First-principles data

Formula, Space group, System, experimental value, Theory, Remark, Net moment [μB/atom]
full-Heusler MnCo2Al, -, -, saturation moment per atom = 1.018 μB, r²SCAN+rVV10, -, 1.0
orthorhombic ZrNb3FeN5, "Imm2, orthorhombic", -, -, PBEsol+SOC, -, 0.2
UCoGa, P-62m, +0.8% biaxial strain in the (0001) plane, "unstrained UCoGa (P-62m): saturation moment per atom = 0.1867 μB (1.8 K, spontaneous magnetisation along c)", r2SCAN, doubtful, 0.5
orthorhombic ScFeC2, "Amm2, orthorhombic", "ε_biax = +1.6% in the (001) plane, all other strains zero", -, PBEsol, -, 0.2
rhombohedral double perovskite NiLa2MnO6, -, -, "NiLa2MnO6 (P21/c): saturation moment per atom = 0.439 μB (polycrystal, 5 K, magnetization up to 5 T)", HSE06, -, 0.5
Y2Ru2O7, Fd-3m, -3% biaxial strain in the (001) plane, -, HSE06, "doubtful: the run may have ended in a false, metastable or unconverged electronic or spin state", 0.0
tetragonal RuPt6Ni, "P4/mmm, tetragonal", -, -, optB88-vdW, -, 0.1
Ru2Co2Cu, I4mm, -, -, rVV10, -, 0.1
hexagonal Mg6MnAs2, "P-62c, hexagonal", -, -, PBEsol, not the ground state, 0.4
cubic MnPdNi4, "F-43m, cubic", spin-parallel state, -, HISS, -, 1.1
hexagonal LuNi5, "P6/mmm, hexagonal", -, -, PBEsol, -, 0.2
rhombohedral Zn2V3MnO8, "R-3m, rhombohedral", ε_biax = -1.5% in the (0001) plane, -, r2SCAN, -, 0.7
V5MnFe4, P4/mmm, +1.5% biaxial strain in the (001) plane, -, MGGAC, doubtful, 0.3
orthorhombic CoFe5, "Amm2, orthorhombic", uniaxial strain ∥ [100]: +2.4%, -, LDA, -, 0.0
Pt4Ni5, I4/mmm, -, -, optPBE-vdW, -, 0.5
monoclinic Ca2CrSbO6, "C2/m, monoclinic", 120-degree spiral spin configuration, "Ca2CrSbO6 (P21/c): saturation moment per atom = 0.236 μB (powder, 5 K, magnetometry)", WC, -, 0.0
orthorhombic Fe5Al3, "Cmmm, orthorhombic", uniaxial strain ∥ [001]: +1.5%, -, HSE06, "doubtful: the cells may be in different spin or electronic states, so their differences needn't come from the stated change", 1.6
MnAl6Ge2, P-62m, on the lattice of MnAl6Sn2, -, LDA, -, 0.0
monoclinic RbCr5S8, "C2/m, monoclinic", -, -, HSE06, -, 1.1
TaRuCoAl, Pmmm, on the lattice of TaRuCoCu, -, AM05, -, 0.0
Ti2VTe4, P-1, +0.8% biaxial strain in the (001) plane, -, r2SCAN, -, 0.3
rhombohedral RuInF6, "R-3m, rhombohedral", -, -, optPBE-vdW, not the ground state, 0.4
tetragonal Ni5CuP, "P4/mmm, tetragonal", in the unit cell of Pt5CuP, -, r2SCAN, -, 0.2
rhombohedral Mn2NiMoO6, "R3, rhombohedral", at a pressure of 4 GPa, -, PBEsol, doubtful, 0.6